Calculated properties

## Ni₂GeO₄ (Fd-3m, #227)
rigid-ion Morse (force field) results
remark: without LO-TO splitting
top zone-centre optical mode: 890 cm-1

## 3R-MoSe2 (R3m), -3% uniaxial strain along [11-20]
rVV10 results
remark: without LO-TO splitting
top zone-centre optical mode: 331 cm-1
experiment: MoSe2 (2H, P63/mmc): highest zone-centre phonon 353 cm⁻¹ (few layers, film, 2 layers, 300 K, confocal Raman)